| Formula | Symmetry | Case | Method | Remark | Result | experiment |
|---|---|---|---|---|---|---|
| Al2NiTi3Hf3 | No. 38 | - | DFT-PBE | - | computed band gap 0.00 eV | - |
| θ-TaN | P-6m2 | - | DFT-r2SCAN | - | density of states within about 0.4 eV of the Fermi level 0.037 states/eV per atom | - |
| Sc4Co7Ge6 | Im-3m | Si substituting for Ge, 16.7% Si | DFT (LDA) | - | density of states within about 0.4 eV of the Fermi level 0.587 states/eV per atom | - |
| Sc2InN3 | P-3m1 | neutral N interstitial, under +3% of biaxial strain in the (0001) plane ({111} on the underlying cubic axes), 24-atom cell, from the pure elements | DFT (LDA) | - | formation energy 2.51 eV | - |
| monoclinic TaInO4 | - | - | HSE06@PBE | - | computed band gap 5.46 eV | - |
| ordered Cd0.25Zn0.75O | No. 156 | neutral vacancy on the Cd sublattice, supercell size: 32 atoms, reference: pure elements | DFT-PBE | - | formation energy 4.22 eV | - |
| Sn3HfS4Se2Te2 | - | freestanding sheet | PET-OMAD-S (machine-learned potential) | - | formation energy -0.52 eV per atom | - |
| skippenite (Bi2Se2Te) | R-3m | sheet, 3 layers | HSE06@PBE | - | ionization energy 5.68 eV | - |
| CSi9 | No. 119 | Mg-on-Si substitution (site 1 of 5), site fraction 1/45 | DFT-PBE | - | lattice constant c 26.58 Å; mean distance from the doped site to its 4 nearest neighbours 2.499 Å; change in volume per atom -0.119 % | - |
| FeCo | No. 221 | (110) surface plane, 15.6 Å thick film | DFT (LDA) | - | work function 5.24 eV | - |
| Mo2S3Se | P3m1 | neutral Mo-on-S antisite (site 3 of 3), 24-atom cell, from the pure elements | DFT-r2SCAN | doubtful: it includes the strain energy of another functional's geometry | formation energy 4.98 eV | - |
| Na2CO3 | C2/m | - | DFT-PBEsol | - | lattice constant a 8.851 Å; lattice constant b 5.292 Å; lattice constant c 6.014 Å; density 2.564 g/cm³; mean distance to the nearest neighbour 1.673 Å; β of the conventional cell 102.9 ° | a = 8.92, b = 5.245, c = 6.05 Å (single crystal, 295 K, single-crystal X-ray diffraction, on the paper's own axes), density = 2.54 g/cm³ (298 K) |
| cubic MoNa2O4 | - | - | DFT-PBEsol | - | static dielectric constant 6.4 | static permittivity = 4.1 (ceramic, microwave, 13.394 GHz) |
| AgNi7 | No. 225 | - | EAM (force field) | - | shear modulus (Hill average) 63.90 GPa; Young's modulus (Hill average) 166.9 GPa; elastic constant C11 192.2 GPa; elastic constant C12 119.1 GPa; elastic constant C44 92.87 GPa; Poisson's ratio (Hill average) 0.306 | - |
| AlGa2NAs2 | No. 44 | (010) surface plane, 3.8 Å thick film | optB88-vdW | doubtful: it includes the strain energy of another functional's geometry | surface energy 0.59 J/m² | - |
| ordered CdSe0.25Te0.75 | No. 8 | (010) surface plane, 9.2 Å thick film | DFT-PBEsol | - | computed band gap 1.50 eV | - |
| ordered In1.5Ga0.5O3 | No. 146 | - | DFT-PBEsol | - | mean electronic relative permittivity 4.964; long-wavelength refractive index (mean over directions) 2.228 | - |
| SnHfSe4 | No. 12 | - | DFT (LDA) | - | density of states within about 0.2 eV of the Fermi level 0.256 states/eV per atom | - |
| TiAs | No. 194 | (11-20) surface plane, 5.4 Å thick film | PET-OMat-S (machine-learned potential) | - | surface energy 1.33 J/m² | - |
| NbTa2C3 | No. 164 | (10-10) surface plane, 5.4 Å thick film | DFT-PBEsol | - | density of states within about 0.2 eV of the Fermi level 0.365 states/eV per atom | - |
| Ge4SSeTe2 | No. 6 | freestanding sheet, 1-layer | rev-vdW-DF2 | - | ionization energy 4.45 eV | - |
| MoSeS | No. 6 | - | GLLB-SC | - | computed smallest direct gap 1.676 eV | - |
| ordered In0.75Ga0.25Te | No. 121 | (100) surface plane, 12.4 Å thick film | HSEsol | - | computed band gap 0.65 eV | - |
| Al3PSbAs | Cm | - | PET-OMAD-S (machine-learned potential) | - | longitudinal speed of sound in a polycrystal 5.533 km/s; transverse speed of sound in a polycrystal 3.061 km/s; elastic Debye temperature 352.6 K | - |
| SnPb2Hg | No. 8 | (010) surface plane, 5.1 Å thick film | DFT-PBEsol | - | density of states at the Fermi level 0.444 states/eV per atom | - |
| BiIn | No. 129 | (100) surface plane, 12.4 Å thick film | DFT-PBE | - | work function 3.98 eV | - |
| Hf3S5Se | No. 8 | freestanding sheet, N = 2 layers | HSE06@PBE | - | ionization energy 6.54 eV | - |
| GaScO3 | No. 12 | - | DFT-PBEsol | without LO-TO splitting | highest zone-center phonon 721 cm⁻¹ | - |
| ordered In0.5Al0.5Sb | No. 156 | - | DFT-PBEsol | - | volume 31.9 Å³ per atom | - |
| rock-salt SnTe | No. 225 | (001) surface plane, 12.6 Å thick film | WC | doubtful: it includes the strain energy of another functional's geometry | surface energy 0.24 J/m² | - |
| Al4P2AsSb | No. 8 | - | DFT-HSE06 | - | computed band gap 1.49 eV | - |
| PdRb2C2 | No. 164 | (11-20) surface plane, 8.0 Å thick film | DFT-PBEsol | - | surface energy 0.35 J/m² | - |